Computed values

According to r2SCAN, trigonal ordered Mg₀.₅Zn₀.₅O (space group P3m1) (under biaxial strain of -2% in the (101̄0) plane) has a lattice parameter c of 14.36 Å, a crystal density of 5.455 g/cm³, a mean nearest-neighbour distance of 2.078 Å, a shortest Zn–X distance (X in the first shell) of 2.096 Å, a maximum first-shell Zn–neighbour separation r_max of 2.162 Å and a relative change in the (101̄0) interplanar spacing of 1.409 %.
According to PBE, rhombohedral Ag1 Cl1 I1 Na1 (space group R3m) (P = 2 GPa) (remark: doubtful) has a lattice parameter c of 19.68 Å.
At the r2SCAN level, tetragonal Co1 F3 K1 (space group P4/mmm) (remark: doubtful) shows a lattice parameter c of 4.061 Å.
At the PBE level, Ni4AgCuSn2 (space group P4/mmm) (-3% biaxial strain in the (100) plane) (remark: doubtful) shows a lattice parameter c of 6.164 Å and a maximum first-shell Ni–neighbour separation r_max of 3.256 Å.
According to PBEsol, RbSbF6 (space group R-3) (remark: doubtful) has a lattice parameter c of 7.738 Å. Measurements on it find c = 7.861 Å (single crystal, single-crystal X-ray diffraction).
According to PBEsol, rhombohedral ordered Ge₁.₅Si₁.₅N₄ (space group R3) (under biaxial strain of +1% in the (101̄0) plane) has a lattice parameter c of 5.813 Å, a crystal density of 4.651 g/cm³, a mean nearest-neighbour distance of 1.771 Å, a shortest N–X distance (X in the first shell) of 1.740 Å, a maximum first-shell N–neighbour separation r_max of 1.869 Å and a relative change in the (101̄0) interplanar spacing of -0.696 %.
According to PBE+D3(BJ), cinnabar (HgS) (under biaxial strain of -3% in the (0001) plane) has a lattice parameter c of 9.711 Å, a crystal density of 8.442 g/cm³, a mean nearest-neighbour distance of 2.421 Å, a shortest Hg–X distance (X in the first shell) of 2.421 Å, a maximum first-shell Hg–neighbour separation r_max of 2.421 Å and a relative change in the (0001) interplanar spacing of 2.108 %. When unstrained HgS (alpha, P3121) is measured, the density is 8.1 g/cm³ (298 K). When unstrained HgS (α, cinnabar, P3121) is measured, a = 4.146, c = 9.494 Å.
According to rVV10, hexagonal B1 Fe1 N2 (space group P6̄m2) (remark: doubtful) has a lattice parameter c of 6.494 Å.
At the PBEsol level, rhombohedral Cu1 O1 Pt1 Se1 (space group R3m) (under biaxial strain of -1.5% in the (101̄0) plane) shows a lattice parameter c of 20.61 Å, a crystal density of 10.50 g/cm³, a mean nearest-neighbour distance of 2.066 Å, a shortest Cu–X distance (X in the first shell) of 1.985 Å, a maximum first-shell Cu–neighbour separation r_max of 1.986 Å and a relative change in the (101̄0) interplanar spacing of 3.034 %.
According to PBE+D3(BJ), rhombohedral ordered InSe₀.₅S₀.₅ (space group R3m) (remark: doubtful) has a lattice parameter c of 24.43 Å.
According to PBEsol, tetragonal Ge2 Pb1 Si1 (space group P4̄m2) (+1.2% axial strain in the [100] direction) has a lattice parameter c of 5.984 Å, a crystal density of 6.083 g/cm³, a mean nearest-neighbour distance of 2.511 Å, a shortest Si–X distance (X in the first shell) of 2.451 Å, a maximum first-shell Si–neighbour separation r_max of 2.462 Å and an average strain perpendicular to the loading direction of -0.289 %.
According to PBE, BaC8 (space group Fddd) (remark: doubtful) has a lattice parameter c of 20.75 Å and an average distance from the Ba site to its 12 nearest neighbors of 2.982 Å.